According to DFT (PBEsol), Ti2ZrHfAs2 (No. 107) (5 GPa) has a lowest optical phonon at the zone centre (negative if imaginary) of 109.9 cm⁻¹.

At the DFT (r2SCAN) level, Sn4S5 (No. 87) (remark: without LO-TO splitting) shows a highest zone-center phonon of 206 cm-1.

According to N12, TaSe2 (R-3m) (-2.25% uniaxial strain along [11-20]) has a theoretical band gap of 0.00 eV. In the lab, unstrained TaSe2 (P63/mmc) shows a band gap of 0 eV (a metal, no gap).

According to hybrid DFT (HSE06), Al2Au4TiSc (No. 123) has a theoretical band gap of 0.00 eV.

According to hybrid DFT (HSE06), PtZn2SrGe (No. 107) has a formation energy of -0.61 eV/atom.

According to HISS, In2ZnSe4 (No. 111) has a theoretical band gap of 2.27 eV. Measurements on In2ZnSe4 (thiogallate, I-4) find a band gap of 1.74 eV (300 K, indirect, optical).

At the DFT (r2SCAN) level, Ga5PAsSb3 (No. 160) shows a volume of 25.9 Å³/atom.

At the r2SCAN+D4 level, AuBiO2 (C2/m) shows a volume of 17.9 Å³/atom.

According to DFT (PBEsol), CaMgYZn (P4mm) has a bulk modulus of 39 GPa.

At the SevenNet-0 (machine-learned potential) level, Zn2IrMg (No. 123) (remark: without LO-TO splitting) shows a highest zone-center phonon of 265 cm-1.

At the hybrid DFT (HSE06) level, Hg3CdS4 (No. 121) shows a theoretical band gap of 0.82 eV.

According to DFT (r2SCAN), pyrochlore Sn2Lu2O7 has a volume of 12.4 Å³/atom.

According to DD-r2SCANH, 6H-CdI2 (P3m1) has a theoretical smallest direct gap of 4.139 eV. When CdI2 (P63mc) is measured, the smallest direct gap is 3.8 eV (at an unstated temperature, by optical reflectivity, on a single crystal).

According to BEEF-vdW, Al9NbTi2 (No. 69) has a volume of 15.9 Å³/atom.

At the DFT (r2SCAN) level, coesite (SiO2) (under biaxial strain of -0.5% in the (010) plane) shows a longest distance from Si to its first shell of neighbours of 1.624 Å and a strain normal to the (010) plane of 0.259 %.

At the hybrid DFT (HSE06) level, InTa4GeN2 (No. 187) shows a theoretical band gap of 0.00 eV.

At the hybrid DFT (HSE06) level, Hf2P2TeSe (Imm2) shows a theoretical band gap of 0.00 eV.

At the PET-OMat-S (machine-learned potential) level, Y2Si3N6 (No. 12) shows a volume of 12.7 Å³/atom.

According to OFR2, Pt4Mo (No. 87) has a volume of 15.0 Å³/atom.

According to DFT (PBEsol), TlPS2Se2 (P1) (remark: doubtful) has an electron effective mass of 0.20 m_e.

At the BEEF-vdW level, NbRu7 (P-6m2) shows a density of states within about 0.2 eV of the Fermi level of 0.947 states/eV per atom.

According to DFT (LDA), Bi3Sc4Te (No. 65) has a density of states within about 0.4 eV of the Fermi level of 0.377 states/eV per atom.

According to PBEsol+D3(BJ), antifluorite Li2Te (Fm-3m) (-0.5% biaxial strain in the (001) plane) has a lowest optical phonon at the zone centre (negative if imaginary) of 295.2 cm⁻¹.

At the LMBJ level, BaSrAuAs (F-43m) shows an electron effective mass of 0.18 m_e.